Within r2SCAN, the (001) surface of CoAl6 [C2/m] (6.3 Å film) is found to have a WF of 4.11 eV.
Sn4Pb4S4TeSe3 [R3m, #160] was studied in PET-OMat-S (machine-learned potential), where its Debye temperature ΘD from the average sound velocity equals 173.0 K.
A (010)-oriented surface of indium gallium phosphide (In3GaP4) [Cm, #8] (6.1 Å thick) was studied in r2SCAN+rVV10 (remark: doubtful: it includes the strain energy of another functional's geometry), where its surface formation energy equals 0.90 J/m^2.
Within PET-OMat-S (machine-learned potential), a (110)-oriented surface of intermetallic IrCoAl2 [Fm-3m, #225] (6.2 Å thick) is found to have a surface formation energy of 1.95 J/m^2.
Within r2SCAN, the (10-10) surface of hcp Y [P63/mmc] (12.5 Å film) is found to have a surface formation energy of 1.02 J/m^2.
Within PBE, a film, in (111) orientation, of ruthenium metal (Ru) (t ≈ 11 Å, outermost Ru atoms replaced with Cu) is found to have an electronic density of states near the Fermi level (within about 0.2 eV) of 0.938 states/eV per atom.
A neutral gold vacancy defect in lithium gold oxide (LiAuO) [Cmme, #67] (24-site supercell, all Δμ = 0 relative to the elemental phases) was studied in vdW-DF-cx (remark: doubtful: it includes the strain energy of another functional's geometry), where its formation energy equals 0.71 eV.
Within PBE, the (010) surface of TiTaNbC3 [Imm2] (4.4 Å film) is found to have a WF of 3.44 eV.
A (10-10)-oriented surface of WZ aluminium arsenide (10.5 Å thick) was studied in PBE+D3(BJ)+SOC, where its IP equals 5.29 eV. As measured, AlAs (F-43m) has an ionisation energy of 6 eV.
Within PBEsol, a (100)-oriented surface of CCOC (Ca2CuO2Cl2) [I4/mmm, #139] (3.8 Å thick) is found to have a surface formation energy of 0.65 J/m^2.
A 2D sheet of tantalum molybdenum telluride (TaMoTe4) was studied in PBEsol, where its WF equals 5.01 eV.
Within LDA, a (11-20)-oriented surface of gallium scandium nitride (GaScN2) [R3m, #160] (8.3 Å thick) is found to have an IP of 4.33 eV.
The (010) surface of Zr3TiN2 [Amm2] (3.8 Å film) was studied in PBE, where its surface formation energy equals 2.11 J/m^2.
lead cadmium telluride (PbCdTe2) [R-3m, #166] was studied in SevenNet-0 (machine-learned potential), where its volume equals 31.9 Å³ per atom.
Within PET-OMat-S (machine-learned potential), a (100)-oriented surface of intermetallic W2Mo3 [C2/m, #12] (3.5 Å thick) is found to have a surface formation energy of 3.07 J/m^2.
A (001)-oriented surface of rock-salt silver(I) chloride [Fm-3m, #225] (11.2 Å thick) was studied in r2SCAN, where its IP equals 5.82 eV. Experimentally, AgCl (Fm-3m) has an ionisation energy of 7.55 eV (UPS).
tetragonal zirconium trialuminide was studied in LDA (remark: doubtful: it includes the strain energy of another functional's geometry), where its formation enthalpy equals -0.52 eV/atom. In the lab, ZrAl3 (I4/mmm) shows a formation enthalpy of -196 kJ/mol (Knudsen effusion).
Within WC, cobalt nickel platinum silicide (CoNiPtSi6) [Imm2, #44] is found to have a calculated Eg of 0.00 eV.
Within optB88-vdW, Ta3Nb2Si5 [Immm] is found to have an electronic density of states near the Fermi level (within about 0.4 eV) of 0.628 states/eV per atom.
A (11-20)-oriented surface of InCuSSe [R3m, #160] (4.0 Å thick) was studied in PBE, where its mean nearest-neighbor separation equals 2.360 Å, its z_max − z_min of the slab's atomic positions equals 2.469 Å and its minimum distance between any two atoms equals 2.208 Å.
Within LDA, a zinc dopant on a gallium site (site 1 of 3) in indium gallium yttrium nitride (InGa6YN8) [P-42m, #111] (1/12 substitution) (remark: doubtful) is found to have a total magnetization of the cell of 0.333 μB and a maximum spin magnetic moment on a single atom of 0.075 μB.
Within revPBE, hafnium zirconium niobium nitride (HfZrNbN3) [Imm2, #44] is found to have an electronic density of states near the Fermi level (within about 0.4 eV) of 0.328 states/eV per atom.
A neutral phosphorus vacancy defect (site 1 of 3) in Ga2NP [P3m1, #156] (calculated in a cell of 36 atoms) was studied in PBE+D3(BJ) (remark: doubtful: the moment doesn't fit the electron count, so bands are partly filled on this k-mesh), where its total magnetization of the cell equals 0.876 μB and its maximum spin magnetic moment on a single atom equals 0.332 μB.
Within PBEsol, a (11-20)-oriented surface of InBAs2 [P3m1, #156] (7.5 Å thick) is found to have a mean nearest-neighbor separation of 2.195 Å, a z_max − z_min of the slab's atomic positions of 6.719 Å and a minimum distance between any two atoms of 2.022 Å.
Within LDA, a (001)-oriented surface of orthorhombic silver(I) sulfate [Fddd, #70] (6.1 Å thick) is found to have an IP of 6.76 eV.
Within PBE, a copper dopant on a magnesium site in magnesium sulphate (MgSO4) [Cmcm, #63] (16.7% Cu-doped) is found to have a lattice parameter a of 5.241 Å, a lattice constant b of 7.984 Å, a cell parameter along the c axis of 6.626 Å, a mean dopant-site bond length (CN = 6) of 2.164 Å and a ΔV/V (per-atom volumes) of 0.600 %.
Within PBEsol, a (001)-oriented surface of rhenium cobalt silicide (ReCoSi2) [P2_1, #4] (9.3 Å thick) is found to have a WF of 4.47 eV.
Within r2SCAN, In substituting for Ge (site 1 of 12) in Ge3C [Cm] (1 in 36) is found to have a lattice parameter a of 6.283 Å, a lattice constant b of 3.628 Å, a cell parameter along the c axis of 24.35 Å, a mean dopant-site bond length (CN = 3) of 2.360 Å and a ΔV/V (per-atom volumes) of 0.410 %.
Cl substituting for Se in a sheet of MoSSe (8.33% Cl) was studied in PBE, where its z_max − z_min of the atomic positions equals 3.241 Å, its mean dopant-site bond length (CN = 3) equals 2.505 Å and its areal strain based on area per atom equals 0.167 %.
A (100)-oriented surface of titanium niobium sulfide (TiNbS4) [Cmmm, #65] (12.5 Å thick) was studied in RPBE (remark: doubtful: it includes the strain energy of another functional's geometry), where its surface formation energy equals 0.15 J/m^2.
Within SevenNet-l3i5+D3(BJ) (machine-learned potential), a neutral carbon antisite on the silicon site (site 2 of 2) in SnSi5C6 [P31m, #157] (36-site supercell, all Δμ = 0 relative to the elemental phases) is found to have a formation energy of 3.65 eV.
A neutral H interstitial in SnGeO2 [P4/nmm] (under -0.75% of biaxial strain in the (001) plane, 32-atom cell, from the pure elements) was studied in PBE+D2 (remark: doubtful: it includes the strain energy of another functional's geometry), where its formation energy equals 1.10 eV.